First-principles data

formula  space group  functional  remark  result  experiment
zirconium manganese silicide (ZrMnSi₂)  Pbam, No. 55  DFT (r2SCAN)  -  largest atom-resolved magnetic moment 2.50 μ_B; saturation magnetization 0.00 T; absolute value of the spin polarization at EF 0.00 %; energetic preference for ferromagnetism over the lowest-lying alternative ordering -41 meV per magnetic atom  -
iron cobalt germanide (Fe₅Co₄Ge)  C2/m, No. 12  DFT (r2SCAN)  -  largest atom-resolved magnetic moment 3.04 μ_B; saturation magnetization 2.08 T; absolute value of the spin polarization at EF 4 %; energetic preference for ferromagnetism over the lowest-lying alternative ordering 141.9 meV per magnetic atom  -
zirconium manganese phosphide (Zr₂Mn₄P₃)  Amm2, No. 38  DFT (r2SCAN)  -  largest atom-resolved magnetic moment 3.73 μ_B; saturation magnetization 1.13 T; absolute value of the spin polarization at EF 26 %; energetic preference for ferromagnetism over the lowest-lying alternative ordering 25 meV per magnetic atom  -
cobalt zinc germanide (Co₃Zn₂Ge₂)  R3̄m, No. 166  DFT (r2SCAN)  the magnetic order is undecided  largest atom-resolved magnetic moment 0.48 μ_B; saturation magnetization 0.07 T; absolute value of the spin polarization at EF 16 %; energetic preference for ferromagnetism over the lowest-lying alternative ordering -1.9 meV per magnetic atom  -
barium copper manganese fluoride (Ba₂CuMn₂F₁₄)  C2/c, No. 15  r²SCAN+U  the magnetic order is undecided  largest atom-resolved magnetic moment 2.46 μ_B; saturation magnetization 0.22 T; energetic preference for ferromagnetism over the lowest-lying alternative ordering -2 meV per magnetic atom  -
Ca-La-Ni compound CaLa₁₂Ni₆  Im3̄, No. 204  DFT (r2SCAN)  the magnetic order is undecided  largest atom-resolved magnetic moment 0.18 μ_B; saturation magnetization 0.03 T; absolute value of the spin polarization at EF 4 %  -
NdCo9Ga4  I4/mcm  DFT (r2SCAN)  4f moments left out; the magnetic order is undecided  largest atom-resolved magnetic moment 1.93 μ_B; saturation magnetization 0.86 T; absolute value of the spin polarization at EF 39 %; energetic preference for ferromagnetism over the lowest-lying alternative ordering 2 meV per magnetic atom  -
magnesium nickel oxide (Mg₃NiO₄)  Pm3̄m, No. 221  hybrid DFT (HSE06)  -  largest atom-resolved magnetic moment 1.67 μ_B; saturation magnetization 0.00 T; energetic preference for ferromagnetism over the lowest-lying alternative ordering -135 meV per magnetic atom  -
Fe21O23  P1  r²SCAN+U+rVV10  -  largest atom-resolved magnetic moment 3.93 μ_B; saturation magnetization 0.00 T; energetic preference for ferromagnetism over the lowest-lying alternative ordering -46 meV per magnetic atom  -
sodium manganese dioxide  Pmmn, No. 59  r²SCAN+U  -  largest atom-resolved magnetic moment 3.31 μ_B; saturation magnetization 0.00 T; energetic preference for ferromagnetism over the lowest-lying alternative ordering -75 meV per magnetic atom  NaMnO2 (C2/m): ordered moment = 2.92 μB (for Mn, neutron powder diffraction)
Rh-Mn-Pb compound Rh₂MnPb  Fm3̄m, No. 225  DFT (r2SCAN)  -  largest atom-resolved magnetic moment 4.08 μ_B; saturation magnetization 0.91 T; absolute value of the spin polarization at EF 58 %  saturation moment per atom = 1.03 μB (saturation magnetisation)
inverse trirutile WV₂O₆  -  DFT (r2SCAN)  -  largest atom-resolved magnetic moment 1.42 μ_B; saturation magnetization 0.00 T; energetic preference for ferromagnetism over the lowest-lying alternative ordering -25 meV per magnetic atom  ordered moment = 0.9 μB (for V, neutron powder diffraction)
vanadium gallium tin carbide (V₄GaSnC₂)  P6̄m2, No. 187  DFT (r2SCAN)  the magnetic order is undecided  largest atom-resolved magnetic moment 0.27 μ_B; saturation magnetization 0.00 T; absolute value of the spin polarization at EF 0.00 %; energetic preference for ferromagnetism over the lowest-lying alternative ordering -1 meV per magnetic atom  -
LaCu3Cr4O12  Im-3  r²SCAN+U  -  largest atom-resolved magnetic moment 2.22 μ_B; saturation magnetization 0.00 T; energetic preference for ferromagnetism over the lowest-lying alternative ordering -96 meV per magnetic atom  ordered moment = 1.6 μB (for Cr, 5 K, neutron powder diffraction)
gadolinium iron antimonide (GdFeSb₃)  Pbcm, No. 57  DFT (r2SCAN)  -  largest atom-resolved magnetic moment 7.13 μ_B; saturation magnetization 0.00 T; absolute value of the spin polarization at EF 0.00 %; energetic preference for ferromagnetism over the lowest-lying alternative ordering -43 meV per magnetic atom  -
zinc iron rhodium oxide (ZnFeRhO₄)  Imma, No. 74  r²SCAN+U  -  largest atom-resolved magnetic moment 4.00 μ_B; saturation magnetization 0.00 T; energetic preference for ferromagnetism over the lowest-lying alternative ordering -6 meV per magnetic atom  -
LaMn4Si2  P42/mnm  DFT (r2SCAN)  -  largest atom-resolved magnetic moment 3.66 μ_B; saturation magnetization 0.00 T; absolute value of the spin polarization at EF 0.00 %; energetic preference for ferromagnetism over the lowest-lying alternative ordering -198 meV per magnetic atom  -
Mn2Ni  I4/mmm  DFT (r2SCAN)  -  largest atom-resolved magnetic moment 3.72 μ_B; saturation magnetization 0.00 T; absolute value of the spin polarization at EF 0.00 %; energetic preference for ferromagnetism over the lowest-lying alternative ordering -137 meV per magnetic atom  -
titanium vanadium oxide (Ti₂VO₄)  Fdd2, No. 43  r²SCAN+U  -  largest atom-resolved magnetic moment 2.00 μ_B; saturation magnetization 0.16 T  -